Simulation summary

crystal & symmetry & case & functional & remark & result & observed \\
\hline
cubic BTO & - & - & r2SCAN & - & lowest zone-centre optic mode frequency (negative when imaginary) -224.7 cm-1; ε$_{∞}$ (isotropic average) 6.043; n$_{∞}$ (orientational average) 2.458; optical birefringence (extraordinary minus ordinary) 0.000 & refractive index 2.4 (cubic perovskite, single crystal); BaTiO3 (P4mm): size of the birefringence 0.064 (single crystal, at 600 nm); BaTiO3 (tetragonal perovskite, P4mm): electronic permittivity 5.3 (single crystal, ellipsometry) \\
NiSb & F-43m & - & r2SCAN & doubtful: it includes the strain energy of another functional's geometry & formation enthalpy 0.21 eV per atom & NiSb (hexagonal, P63/mmc): formation enthalpy -66 kJ/mol (298 K) \\
Pb$_{2}$TiSnO$_{6}$ & Pmm2 & - & r2SCAN & - & formation enthalpy -2.05 eV per atom & - \\
SnFeGe & Ima2 & spins alternating (001) planes & r2SCAN & - & DOS within ~0.4 eV of E$_{F}$ 0.290 states/eV per atom; maximum atom-resolved spin moment 2.283 μ_B & - \\
Gd$_{2}$Au$_{2}$GaP & P-6m2 & at 8 GPa & vdW-DF-cx+U & - & N(E$_{F}$) 0.550 states/eV per atom; degree of spin polarisation around E$_{F}$ 27.47 %; maximum atom-resolved spin moment 6.937 μ_B & - \\
titanium(IV) sulfide & I-42d & at 1 GPa & PBEsol & - & calculated direct gap E$_{g}$,dir 1.656 eV & - \\
PZT 50/50 & P4mm & +2% uniaxial strain along [100] & PBE & doubtful & effective mass of electrons 0.91 m_e & - \\
Nb$_{6}$AsP$_{5}$ & Cm & -1% uniaxial strain along [001] & PBE & - & a-axis length 11.99 Å; unit-cell parameter b 3.383 Å; lattice parameter c 9.975 Å; density 6.726 g cm⁻³; avg. NN distance r$_{NN}$ 2.538 Å; minimum distance from As to its nearest neighbors 2.605 Å & - \\
TiWAl$_{2}$ & Pmmm & +4.5% shear strain between [001] and [010] & r2SCAN & - & DOS within ~0.2 eV of E$_{F}$ 0.464 states/eV per atom; average Fermi velocity 4.526 10⁵ m/s; energy difference ΔE with respect to the unstrained lattice 12.14 meV per atom; stress in shear 5.560 GPa & - \\
Zr$_{2}$NbN$_{3}$ & I4/mmm & +0.5% uniaxial strain along [001] & PBE & - & average Poisson strain -0.080 % & - \\
Zn$_{3}$SSe$_{2}$ & I-4m2 & - & MACE-MPA-0 (machine-learned potential) & - & mean atomic volume 22.5 Å3/atom & - \\
Zr$_{3}$TiC$_{4}$ & Pm-3m & - & r2SCAN & - & calculated energy gap 0.00 eV & - \\